When a sheet of GeSb2Te4 is calculated with optB88-vdW (remark: doubtful), the electron affinity (EA) is 4.12 eV. We ran SCAN on GeSi₃ (space group R3m, no. 160) (remark: doubtful: the k-points may have missed a band edge, or a crossing of bands) and found that its theoretical maximum gap around the Fermi energy is 0.834 eV and its theoretical energy of the lowest unoccupied state relative to the highest occupied state is 0.834 eV. We ran r2SCAN+D3(BJ) on SnHfS₄ (space group P3m1, no. 156) and found that its unit cell dimension a is 3.639 Å and its lattice constant c is 11.89 Å. We ran PET-OMAD-S (machine-learned potential) on Ta3Nb2VN6 (space group P31m) and found that its E_f is -1.29 eV per atom. When an In-on-Ge substitution in B20 CoGe (space group P2₁3, no. 198) (on 1 of 16 sublattice sites) is calculated with AM05 (remark: doubtful: the moment doesn't fit the electron count, so bands are partly filled on this k-mesh), the total spin moment m_s of the cell is 0.529 Bohr magnetons and the maximum atom-resolved spin moment is 0.047 Bohr magnetons. We ran PBEsol+D3(BJ) on a two-dimensional crystal of hexagonal GaS (4 ML) and found that its electron affinity (EA) is 4.05 eV. When the (112̄0) hexagonal diamond Si surface (H-capped slab of thickness 9.6 Å) is calculated with DFT-PBEsol, the electron affinity (EA) is 3.51 eV. When AgRbCsSbCl₆ (space group F4̄3m, no. 216) is calculated with LDA (VWN), the m_e* is 0.34 mₑ. When a two-dimensional crystal of ZrTe₅ (space group Cmcm, no. 63) (1L nanosheet) is calculated with rev-vdW-DF2, the E_f is -0.41 eV per atom. We ran DFT-PBE on MnHgO₃ (space group Pm3̄m, no. 221) and found that its net magnetization is 0.59 μB per atom. When the (112̄0) SnPbSSe surface (space group R3m, no. 160) (6.3 Å thick layer) is calculated with WC, the surface energy is 0.55 J/m². We ran DFT-PBEsol on the (110) surface of Heusler TiFe2Sn (space group Fm-3m) (10.5 Å film) (remark: doubtful) and found that its surface energy is 2.35 J/m². We ran DFT-PBEsol on a Br-on-S substitution (site 2 of 3) in SnHfS₃Se (space group P3m1, no. 156) (on 1 of 12 sublattice sites) and found that its theoretical maximum gap around the Fermi energy is 0.541 eV and its theoretical energy of the lowest unoccupied state relative to the highest occupied state is 0.000 eV. When the (110) surface of Al2CoCu (space group P4/mmm) (6.0 Å film) is calculated with SevenNet-0 (machine-learned potential), the surface energy is 1.38 J/m². When PbHf₂SiO₈ (space group I4̄m2, no. 119) is calculated with DFT-PBEsol, the harmonic mean of the directional hole effective masses is 1.460 mₑ. When Ga2Y (P6/mmm) is measured, the formation enthalpy is -204.3 kJ/mol (powder, high-temperature direct synthesis calorimetry). When Ga₂Y (space group P6/mmm, no. 191) is calculated with SevenNet-0 (machine-learned potential), the E_f is -0.67 eV per atom. When a neutral Zr monovacancy in ZrPbTe₃ (space group R3m, no. 160) (35-atom supercell) is calculated with rev-vdW-DF2, the density of states N(E) averaged over approximately E_F ± 0.4 eV is 0.366 states/eV per atom. When the (1 1 1) L12 Sn₃La surface (13.7 Å thick layer) is calculated with PW91 (remark: doubtful), the density of states N(E) averaged over approximately E_F ± 0.2 eV is 0.487 states/eV per atom. We ran DFT-PBEsol on a Zr-on-Nb substitution in lithium niobite (NbLiO₂) ((0001)-oriented, in-plane biaxial strain of +1%, 1 of 8 sites doped) (remark: doubtful) and found that its total spin moment m_s of the cell is 0.000 Bohr magnetons and its maximum atom-resolved spin moment is 0.000 Bohr magnetons. As measured, undoped PbS0.5Se0.5 (alloy, Fm-3m) has a band gap of 0.33 eV (300 K). When a neutral Pb monovacancy in Pb₂SSe (space group R3̄m, no. 166) (28-atom supercell) is calculated with mBJ, the theoretical maximum gap around the Fermi energy is 1.203 eV and the theoretical energy of the lowest unoccupied state relative to the highest occupied state is 0.000 eV. We ran DFT (LDA) on neutral B at an interstitial site in MoW₂N₃ (space group P6̄m2, no. 187) (biaxially strained by +2% in the (0001) plane, cell of 24 atoms) and found that its density of states N(E) averaged over approximately E_F ± 0.4 eV is 0.395 states/eV per atom. When Ta3Hf3Ti2Si8 (space group Pmm2) is calculated with PET-OMat-S (machine-learned potential), the highest Γ-point phonon frequency of the simulation cell is 378.6 1/cm. We ran rSCAN on the (0 1 0) CuCoSi₂ surface (space group Pmn2₁, no. 31) (10.4 Å thick layer) and found that its work function is 4.86 eV. When Fe₂SrO₃ (space group Cmmm, no. 65) is calculated with DFT-PBEsol, the density of states N(E) averaged over approximately E_F ± 0.2 eV is 0.739 states/eV per atom, the DOS spin polarization near E_F is -63.57 % and the maximum atom-resolved spin moment is 2.456 Bohr magnetons. We ran SevenNet-l3i5 (machine-learned potential) on the (112̄0) PtCoSi₄ surface (space group R3̄m, no. 166) (5.8 Å thick layer) and found that its surface energy is 1.31 J/m². We ran DFT-PBE on a film, in (001) orientation, of MoGe₂ (approximately 12 Å thick, with Al on the outermost Ge sites) and found that its theoretical bandgap energy is 0.00 eV. When the (0001) surface of In (space group P63/mmc) (19.0 Å film) is calculated with DFT (LDA), the density of states N(E) averaged over approximately E_F ± 0.2 eV is 0.481 states/eV per atom. When a film, in (311) orientation, of Pd (approximately 10 Å thick, with Fe on the outermost Pd sites) is calculated with DFT-PBEsol, the density of states N(E) averaged over approximately E_F ± 0.2 eV is 1.103 states/eV per atom, the DOS spin polarization near E_F is -47.25 % and the maximum atom-resolved spin moment is 3.227 Bohr magnetons. We ran DFT (LDA) on Ge5STe4 (space group Cm) and found that its E_f is -0.14 eV per atom. We ran DFT (r2SCAN) on the (112̄0) Al₂PAs surface (space group R3m, no. 160) (17.7 Å thick layer) and found that its theoretical minimum direct band gap is 1.722 eV. When a neutral S monovacancy (site 5 of 6) in MoW₂S₆ (space group Cm, no. 8) (36-atom supercell) is calculated with r2SCAN+rVV10, the theoretical maximum gap around the Fermi energy is 0.571 eV and the theoretical energy of the lowest unoccupied state relative to the highest occupied state is 0.571 eV. When the (1 0 0) SnZrTe surface (space group P4/nmm, no. 129) (4.1 Å thick layer) is calculated with DFT-PBE, the surface energy is 0.60 J/m².